GGA-PBEsol gives zinc-blende GaN a modulus of rigidity (Hill average) of 106.9 GPa, an E$_{Hill}$ of 269.7 GPa, an elastic constant C$_{11}$ of 271.1 GPa, an elastic constant C$_{12}$ of 146.9 GPa and an elastic constant C$_{44}$ of 153.8 GPa. Experimentally, it has a C11 of 285 GPa (4.7 K, picosecond acoustics). Experimentally, GaN (F-43m) has a Young's modulus of 293 GPa (film, Berkovich nanoindentation), a C12 of 149 GPa (film, 515 nm, 295 K, surface Brillouin scattering) and a C44 of 157.7 GPa (film, 515 nm, 295 K, surface Brillouin scattering). Experimentally, GaN (P63mc) has a shear modulus of 118 GPa.
rev-vdW-DF2 gives Ga$_{4}$BPAs$_{4}$ (Imm2) (+2% biaxial strain in the (100) plane) a theoretical lowest direct band-gap energy E$_{dir}$ of 0.214 eV.
PBEsol+DMFT gives HfFe2Al (Pm-3m) a largest long-lived d-shell local moment in the paramagnetic state of 0.335 μB, a largest instantaneous d-shell moment m$_{inst}$ of 1.682 μB and a quasiparticle mass enhancement factor m*/m$_{b}$ of 1.450.
PET-OMat-S (machine-learned potential) predicts that GdRu2GeC (Cmcm) has a modulus of rigidity (Hill average) of 59.90 GPa, an E$_{Hill}$ of 159.9 GPa, a Poisson's ratio (Voigt–Reuss–Hill average) of 0.334, a polycrystalline P-wave velocity of 5.106 km s⁻¹, a transverse elastic wave velocity in the polycrystal of 2.547 km s⁻¹ and a Debye temperature from elastic constants of 337.9 K.